Simulation summary

- Au₃InSn₄ in P-3m1, biaxially strained by -2.25% in the (11-20) plane: GGA-PBEsol cell parameter a 4.335 Å, lattice constant c 22.76 Å, ρ 10.33 g/cc, average distance from each atom to its closest neighbor 2.807 Å, minimum distance from Sn to its nearest neighbors 2.779 Å, distance from Sn to its farthest first-shell neighbor 3.567 Å
- Fe₄GeSi₃ in R3: GGA-PBE average volume per atom 11 Å³ per atom
- MgTiGeO5 in Amm2, +3% biaxial strain in the (100) plane: rigid-ion Morse (force field) average volume per atom 12 Å³ per atom
- AlAs₃Ga₅P₃ in Pmm2: GGA-PBE directional harmonic mean hole mass ⟨1/m_h*⟩⁻¹ 0.175 m_0
- YP in Fm-3m: GGA-PBEsol bulk modulus B 92 GPa
- cubic PdSe₂, biaxially strained by -1.5% in the (010) plane: rev-vdW-DF2 D(E) averaged from about 0.4 eV below to about 0.4 eV above E_F 0.588 states/eV per atom, E(ε) − E(0) 1.977 meV per atom, ⟨σ_∥⟩ (tension positive) -0.885 GPa
- BaNiS₂ in P4/nmm: GGA-PBEsol average volume per atom 21 Å³ per atom [measured: volume 21.82 Å³/atom (diffraction)]
- rhombohedral Al₄C₃, biaxially strained by +3% in the (0001) plane: GGA-PBE (remark: without LO-TO splitting) highest optical phonon frequency at Γ 851 1/cm [measured: unstrained Al4C3 (R-3m): highest zone-centre phonon 864.4 cm⁻¹ (powder, Raman)]
- O₆RuSnSr₂ in C2/m: GGA-PBE average volume per atom 13 Å³ per atom
- MoVS2Se2 in P3m1, +3% biaxial strain in the (0001) plane: PBE+D3(BJ) cell parameter a 3.311 Å, lattice constant c 11.98 Å, ρ 5.389 g/cc, average distance from each atom to its closest neighbor 2.439 Å, minimum distance from S to its nearest neighbors 2.366 Å, distance from S to its farthest first-shell neighbor 2.424 Å
- 2H-GeSi, ε_biax = -2.4% in the (0001) plane, all other strains zero: HSE06@PBE theoretical VBM–CBM gap 0.9 eV [measured: Si0.5Ge0.5 (alloy, amorphous): optical gap 1.45 eV (film, hydrogenated a-Si,Ge:H, about 50 at.% Ge, glow discharge, Tauc plot)]
- CdK₂O₆Se₂ in R-3m: HSE06@PBE theoretical VBM–CBM gap 5.5 eV [measured: band gap 4.77 eV (powder, UV-vis diffuse reflectance)]